Simulation summary

Compound; Symmetry; System; Functional; Remark; Result; measured
CdGaON; P-3m1; -; r2SCAN meta-GGA; -; cell volume per atom 13 Å³ per atom; -
AgBaCuTe2; P3m1; -; HSE06+D3; -; calculated electronic band gap 1.8 eV; -
Be2CaN2; P2_1/c; -; HSEsol; -; cell volume per atom 11 Å³ per atom; Be2CaN2 (I4/mcm): volume = 10.64 Å³/atom (diffraction)
Cu7GaK40O16Se8; Imm2; -; HSEsol; -; "calculated Eg^SOC 1.98 eV; ρ 2.58 g/cm³; ΔE vs. competing phases 20 meV per atom"; -
Ga3Ta; P6/mmm; (10-11) surface; r2SCAN meta-GGA; -; surface energy σ 1.0 J m-2; -
Se9Ta4; R3m; scheme: MBD-FI, parts: layers; HSE06+TS (on r²SCAN+D4's structures, with its gain from restacking); -; E_exf (HSE06+TS) 19.7 meV/Å²; -
Ir8Ru; I4/mmm; -; r2SCAN meta-GGA; -; cell volume per atom 14 Å³ per atom; -
Ag2Au4Pt3; Cm; -; r2SCAN meta-GGA; -; bulk modulus K 173 GPa; -
CuS2Y; C2/m; -; r²SCAN+rVV10; -; heat of formation -1.6 eV per atom; -
BaIn2SiSe2S4; P31; -; HSE06+D3; -; cell volume per atom 25 Å³ per atom; -
CdO4Sb2; P4_2/mbc; -; r2SCAN meta-GGA; -; cell volume per atom 18 Å³ per atom; -
LiN5Ta3Ti; C2; (101) surface; r2SCAN meta-GGA; -; work function 4.4 eV; -
Sr7Ag7CuCd(AsO4)8; Cm; -; r²SCANh; -; "calculated Eg^SOC 1.79 eV; ρ 5.41 g/cm³; ΔE vs. competing phases 49 meV per atom"; -
LiCuMg11Zn15Te27; R3m; -; r2SCAN meta-GGA; -; cell volume per atom 30 Å³ per atom; -
ThCo; R-3m; -; r²SCAN+rVV10; -; net magnetization 0.0 μB per atom; -
HfSiO4; I41/amd; -; r2SCAN meta-GGA; -; "conduction-band density of states effective mass 10.28 m_0; hole DOS mass 3.46 m_0; smallest vertical gap to the next band up among states near the conduction band edge 0.00 eV; electron effective mass in the lightest direction 1.70 m_0; electron effective mass in the heaviest direction 16.84 m_0; energy separation between the CBM and the opposite-spin conduction band edge 0.00 eV"; -
ilmenite-type lithium tantalate; -; -; r2SCAN meta-GGA; -; cell volume per atom 11 Å³ per atom; LiTaO3 (R3c): volume = 10.57 Å³/atom (293 K, diffraction)
BiS4Sb; Cmc2_1; -; vdW-DF-cx; -; cell volume per atom 23 Å³ per atom; -
CaMg3S4; R-3m; -; HSE06 hybrid DFT; -; calculated Eg^dir 4.53 eV; -
H6IrNa2O6; P-1; -; r²SCAN+rVV10; -; cell volume per atom 9 Å³ per atom; -
Au6Mg9Pt; Pm-3m; (110) surface; r2SCAN meta-GGA; on the Mg5PtAu2 side of (110), nearest to Pt; "energy barrier for dissociating gaseous H2 on the surface (r²SCAN) 0.18 eV; transition-state (TS) energy for H2 splitting at the r2SCAN level 0.18 eV"; -
Bi4FeGa3O12; R3c; -; r²SCAN+U; -; heat of formation -1.7 eV per atom; -
Mn8Si2B3; Pmmn; -; r2SCAN meta-GGA; -; heat of formation -0.3 eV per atom; -
Ag2Li4Mg2Na3SrTe8; C2/m; -; r2SCAN meta-GGA; -; cell volume per atom 28 Å³ per atom; -
Na2TeO4; Pbcn; -; revTPSS; -; calculated electronic band gap 2.2 eV; -
Pr2Se2Te; I-42d; -; r²SCAN+rVV10; -; cell volume per atom 29 Å³ per atom; -
Se2Si9; P-4m2; -; HSE06 hybrid DFT; -; calculated electronic band gap 0.8 eV; -
As6HgSi3Zn2; C2; (302) surface; r2SCAN meta-GGA; -; surface energy σ 0.7 J m-2; -
NaNi2O6Sc; Cc; -; r²SCAN+U+rVV10; -; heat of formation -1.7 eV per atom; -
yttrium scandium gallium garnet (YSGG); -; -; r2SCAN meta-GGA; -; cell volume per atom 12 Å³ per atom; -
GeMnY; Pnma; -; r2SCAN meta-GGA; -; "ρ 5.99 g/cm³; ΔE vs. competing phases 12 meV per atom; cohesion energy 4.45 eV per atom; DOS at EF 0.50 per eV per atom"; -
Ba5F12K2; R-3m; compare: mixture; RPBE; -; "GGA-RPBE atomic volume 22.39 Å³ per atom; RPBE enthalpy of formation ΔHf at 0 K -3.530 eV per atom"; -